Computed values

ReMo3S6Se2 (P-6m2, #187), uniaxial [1-100] strain of +1.5%, laterally clamped | PBE+D3(BJ) | average DOS within approximately ±0.4 eV of the Fermi level: 0.238 states/eV per atom | spin polarisation of the electronic states near the Fermi level: 18.63 % | largest on-site spin moment: 0.319 μ_B | E<sub>strain</sub>: 1.871 meV atom⁻¹ | σ (uniaxial, tension positive): 2.252 GPa
tetragonal Bi<sub>2</sub>ScAlO<sub>6</sub> (#123), at 4 GPa | TPSS (remark: doubtful) | directionally averaged hole effective mass (harmonic mean): 1.403 m₀
orthorhombic GeSc<sub>2</sub>Se<sub>2</sub>Te<sub>2</sub> (#44) | DFT-PBEsol | length of lattice vector a: 5.595 Å | cell parameter along the b axis: 5.690 Å | unit cell dimension c: 11.12 Å | volumetric mass density: 5.399 g/cm^3 | mean nearest-neighbour (NN) spacing: 2.694 Å | shortest Sc nearest-neighbour distance: 2.606 Å
cubic platinum (#225) | DFT-PBE | V/N: 15.6 Å³/atom [lab value: volume 15.08 Å³/atom (diffraction)]
Mn2AsCl (P4mm), +2.4% biaxial strain in the (001) plane | DFT (LDA) | computed energy gap: 0.00 eV
monoclinic ordered W<sub>0.5</sub>Mo<sub>0.5</sub>Se<sub>1.75</sub>Te<sub>0.25</sub> (#6), -1.5% (100) biaxial strain | GFN1-xTB (tight binding) (remark: doubtful: it relaxed to a cell whose proportions differ from the given one's by over 8%) | V/N: 18.7 Å³/atom
orthorhombic In<sub>2</sub>GaAsSb<sub>2</sub> (#44) | PET-OMat-S (machine-learned potential) | lowest zone-center optical phonon frequency (negative if imaginary): 41.89 cm⁻¹
GeSb2Te4, sheet | hybrid DFT (HSE06) (remark: doubtful: the step to a band edge, which was taken from another method's bands, may not hold here) | computed energy gap: 0.57 eV
tetragonal SnSi<sub>2</sub>Ge<sub>3</sub> (#119) | PET-MAD-S 1.6 (machine-learned potential) | relative energy vs. C222 ordering: 0.234 meV atom⁻¹
MnAgF4 (#60) | DFT (r2SCAN) | net spin moment: 0.67 Bohr magnetons per atom
CuO (P42/mmc) | DFT-PBEsol | average DOS within approximately ±0.2 eV of the Fermi level: 0.559 states/eV per atom | average band velocity magnitude at E<sub>F</sub>: 2.971 10⁵ m/s | G<sub>VRH</sub>: 22.12 GPa | VRH Young's modulus: 63.50 GPa | elastic stiffness coefficient c<sub>11</sub>: 219.4 GPa | elastic stiffness coefficient c<sub>12</sub>: 88.98 GPa [lab value: CuO (C2/c): shear modulus 47 GPa (polycrystal, measured elastic data extrapolated to full density), Young's modulus 125 GPa (polycrystal, measured elastic data extrapolated to full density)]
trigonal ordered Ge<sub>0.125</sub>Si<sub>0.875</sub>C (#156) | GFN1-xTB (tight binding) | electron band mass: 0.60 m₀
hexagonal BaPtSn (#187) | PET-MAD-S 1.6 (machine-learned potential) | V/N: 30.2 Å³/atom
tetragonal PbMgO<sub>2</sub> (#129) | MACE-MPA-0 (machine-learned potential) (remark: doubtful: it relaxed to a cell whose proportions differ from the given one's by over 8%) | G<sub>VRH</sub>: 15.78 GPa | VRH Young's modulus: 38.71 GPa | elastic stiffness coefficient c<sub>11</sub>: 151.3 GPa | elastic stiffness coefficient c<sub>12</sub>: -0.62 GPa | elastic stiffness coefficient c<sub>13</sub>: -2.17 GPa | elastic stiffness coefficient c<sub>33</sub>: 16.49 GPa
rhombohedral gallium(II) sulfide (#166) | DFT (LDA) | heat of formation: -0.75 eV atom⁻¹ [lab value: GaS (P63/mmc): formation enthalpy -50 kcal/mol (298 K)]
SrSnS3 (P63mc) | DFT (r2SCAN) | volumetric mass density: 3.863 g/cm^3 | mean nearest-neighbour (NN) spacing: 2.633 Å | length of lattice vector a: 6.866 Å | unit cell dimension c: 6.371 Å | average S-site bond length (2 nearest neighbors): 2.545 Å
Zn2PbSn (Pm) | DFT-PBE | average DOS within approximately ±0.2 eV of the Fermi level: 0.399 states/eV per atom | average band velocity magnitude at E<sub>F</sub>: 11.19 10⁵ m/s
rhombohedral Li<sub>2</sub>SnMoO<sub>6</sub> (#148) | SevenNet-0 (machine-learned potential) | G<sub>VRH</sub>: 59.91 GPa | VRH Young's modulus: 154.4 GPa | elastic stiffness coefficient c<sub>11</sub>: 206.9 GPa | elastic stiffness coefficient c<sub>12</sub>: 69.73 GPa | elastic stiffness coefficient c<sub>13</sub>: 91.02 GPa | elastic stiffness coefficient c<sub>33</sub>: 176.2 GPa
YScAl2O6 (P-3m1) | MACE-MPA-0 (machine-learned potential) (remark: without LO-TO splitting) | ω<sub>max</sub>(Γ): 790 cm⁻¹
monoclinic ordered AlAs<sub>0.875</sub>Sb<sub>0.125</sub> (#6), -1.2% strain applied along the [010] axis | GFN1-xTB (tight binding) | V/N: 22.0 Å³/atom
monoclinic WPtSe<sub>4</sub> (#10) | rVV10 | average DOS within approximately ±0.2 eV of the Fermi level: 0.557 states/eV per atom
cubic indium nitride (#216), biaxially strained by -3% in the (001) plane, cell otherwise fixed | DFT (LDA) | computed energy gap: 0.00 eV [lab value: unstrained InN (zincblende, F-43m): band gap 0.61 eV (direct)]
W3Ag (Cmmm) | revPBE | average DOS within approximately ±0.2 eV of the Fermi level: 0.608 states/eV per atom | average band velocity magnitude at E<sub>F</sub>: 5.383 10⁵ m/s
hexagonal Mg<sub>7</sub>Ti (#187), +1.5% (0001) biaxial strain | AM05 | average DOS within approximately ±0.2 eV of the Fermi level: 0.671 states/eV per atom | spin polarisation of the electronic states near the Fermi level: 6.57 % | largest on-site spin moment: 1.187 μ_B